Calculated properties

We ran DFT-PBEsol on the (100) surface plane of CrB-type manganese monoboride (5.8 Å thick film) and found that its magnetization M is 0.97 μB/atom.
We ran OFR2 on Sn2PSe2 in C2/m and found that its computed band gap is 0.00 eV.
We ran HISS on the (010) surface plane of monoclinic SnGeTe₂ in No. 8 (6.4 Å thick film) and found that its computed band gap is 0.66 eV.
When triclinic Al₂B₂PSbAs₂ in No. 1 is calculated with DFT-PBEsol (remark: doubtful: it relaxed to a cell whose proportions differ from the given one's by over 8%), the E_mix (ref. Al₂B₂PAs₃ and Al₂B₂PSb₃, both Cm) is 49.68 meV per atom.
When neutral antisite indium on the antimony sublattice (site 2 of 5) in trigonal In₃Al₃PSb₅ in No. 156 (36 atoms per supercell, pure elements as reference) is calculated with SevenNet-l3i5 (machine-learned potential), the formation energy E_f is 1.19 eV.
When orthorhombic Mg₅Au₆Ga in No. 71 is calculated with MACE-MPA-0 (machine-learned potential), the Hill shear modulus is 22.46 GPa, the E_VRH is 61.46 GPa, the Poisson's ratio (Voigt–Reuss–Hill average) is 0.368, the longitudinal sound velocity vl (polycrystalline) is 3.177 km/s, the aggregate shear-wave velocity VS is 1.452 km/s and the θD from elastic constants is 186.5 K.
When Pt substituting for Pd (10-fold site) in Pd2GeSi in P4mm (1 in 16) is calculated with DFT-HSE06, the density of states within about 0.4 eV of the Fermi energy is 0.216 states/eV per atom.
When a nitrogen-on-oxygen substitution (site 2 of 3) in orthorhombic BaCaHf₂O₆ in No. 44 (substituted fraction x = 1/18) is calculated with DFT-PBEsol, the computed widest DOS gap near the Fermi level EF is 2.833 eV and the computed highest occupied to lowest unoccupied eigenvalue gap is 0.298 eV.
When a bismuth-on-vanadium substitution in hexagonal trivanadium tetrasulfide in No. 176 (substituted fraction x = 1/12) is calculated with DFT-PBEsol, the density of states within about 0.4 eV of the Fermi energy is 0.571 states/eV per atom.
When a neutral aluminum self-interstitial in trigonal In₂Al₄P₅Sb in No. 156 (36 atoms per supercell, pure elements as reference) is calculated with MACE-MPA-0 (machine-learned potential), the formation energy E_f is 2.15 eV.
When Au substituting for In in Nb3In in Pm-3n (25% Au) is calculated with r2SCAN+SOC, the density of states within about 0.4 eV of the Fermi energy is 1.179 states/eV per atom.
When the (100) surface plane of orthorhombic MnFe₇ in No. 65 (4.2 Å thick film) is calculated with HSE12s, the magnetization M is 3.28 μB/atom.
We ran DFT-HSE06 on tetragonal Mg₅ZnGa₄ in No. 123 and found that its computed band gap is 0.00 eV.
We ran r2SCAN+SOC on tetragonal Ta₅Pd₂ in No. 139 and found that its density of states within about 0.4 eV of the Fermi energy is 0.832 states/eV per atom.
When the (010) surface plane of orthorhombic Pb₂CdSSe₂ in No. 44 (8.9 Å thick film) is calculated with HSE12s (remark: doubtful: it includes the strain energy of another functional's geometry), the surface energy σ is 0.22 J/m^2.
We ran DFT-HSE06 on a tellurium-on-sulfur substitution (site 1 of 3) in orthorhombic CZSiS in No. 31 (substituted fraction x = 1/16) and found that its a-axis length is 7.396 Å, its lattice parameter b is 6.558 Å, its c lattice constant is 6.201 Å, its average bond length at the dopant site (4 nearest neighbors) is 2.532 Å and its change in average atomic volume is 2.593 %.
We ran DFT-PBEsol on the (10-10) surface of Y3MnAl3Si2 in P-62m (11.8 Å film) (remark: not the ground state) and found that its computed band gap is 0.00 eV.
We ran mBEEF on neutral antisite zirconium on the palladium sublattice in tetragonal Zr₂Nb₂Pd in No. 139 (25 atoms per supercell, pure elements as reference) (remark: doubtful: it includes the strain energy of another functional's geometry) and found that its formation energy E_f is 2.51 eV.
When a gallium-on-zinc substitution in monoclinic CaZnSb₂ in No. 12 (substituted fraction x = 1/8) is calculated with DFT-r2SCAN, the a-axis length is 6.140 Å, the lattice parameter b is 6.147 Å, the c lattice constant is 11.46 Å, the average bond length at the dopant site (8 nearest neighbors) is 2.950 Å and the change in average atomic volume is 0.607 %.
When Bi2O2Se in C2/c is calculated with GW (G₀W₀@PBEsol), the computed lowest direct bandgap is 1.905 eV.
We ran evGW@r2SCAN on tetragonal GaAl₂N₃ in No. 129 and found that its computed widest DOS gap near the Fermi level EF is 4.245 eV and its computed highest occupied to lowest unoccupied eigenvalue gap is 4.245 eV. When GaAl2N3 (alloy, P63mc) is measured, the band gap is 4.87 eV (film, optical transmittance and reflectance).
We ran rVV10 on an antimony-on-sulfur substitution (site 5 of 8) in trigonal CdHg₂Zn₅S₈ in No. 156 (substituted fraction x = 1/24) (remark: doubtful: it includes the strain energy of another functional's geometry) and found that its substitutional energy is 2.84 eV.
When the (112̄0) surface plane of hexagonal GdGa₂ in No. 191 (6.3 Å thick film) is calculated with PBEsol+SOC, the surface energy σ is 1.40 J/m^2.
When a tellurium-on-sulfur substitution (site 3 of 8) in trigonal Cd₅Hg₃S₈ in No. 156 (substituted fraction x = 1/24) is calculated with DFT-PBEsol, the substitutional energy is 0.43 eV.